First-principles data

compound; symmetry; case; theory; remark; result; experiment
Ag-Ni-In compound Ag3Ni2In; P-6m2, hexagonal; -; DFT (PBEsol); -; density of states within about 0.2 eV of the Fermi level 0.606 states/eV per atom; -
Pt-Ni compound PtNi; R-3m, rhombohedral; -; DFT (PBEsol); -; "density of states within about 0.2 eV of the Fermi level 1.470 states/eV per atom; mean Fermi velocity 3.346 10⁵ m/s; spin polarisation near the Fermi level -64.15 %; largest spin moment on one atom 0.775 μB"; Ni0.5Pt0.5 (alloy, Fm-3m): ordered moment = 0.28 μB (for Ni, magnetic diffuse neutron scattering)
cadmium arsenide CdAs; Fm-3m, cubic; -; DFT (PBE); -; "density of states within about 0.2 eV of the Fermi level 0.576 states/eV per atom; mean Fermi velocity 8.808 10⁵ m/s; shear modulus (Hill average) 15.69 GPa; Young's modulus (Hill average) 43.39 GPa; energy relative to the Pbca structure 196.1 meV/atom"; -
cadmium cobalt oxide CdCo3O4; P3m1, trigonal; -; revPBE; doubtful; "density of states within about 0.2 eV of the Fermi level 0.380 states/eV per atom; spin polarisation near the Fermi level -83.12 %"; -
LiGaOTe; P3m1, trigonal; -; DFT (PBE); -; "density of states within about 0.2 eV of the Fermi level 0.409 states/eV per atom; mean Fermi velocity 6.171 10⁵ m/s"; -
TiNbS3Se; P3m1; -; PBE+D3(BJ); -; density of states within about 0.2 eV of the Fermi level 0.505 states/eV per atom; -
WReS4; P-6m2; at 2 GPa; DFT (PBE); -; density of states within about 0.2 eV of the Fermi level 0.572 states/eV per atom; -
cadmium manganese sulfide CdMn4S5; R-3m, rhombohedral; +0.75% (0001) biaxial strain; DFT (PBEsol); -; "density of states within about 0.2 eV of the Fermi level 0.463 states/eV per atom; spin polarisation near the Fermi level -19.66 %; largest spin moment on one atom 3.947 μB; mean in-plane stress, positive in tension 0.902 GPa"; -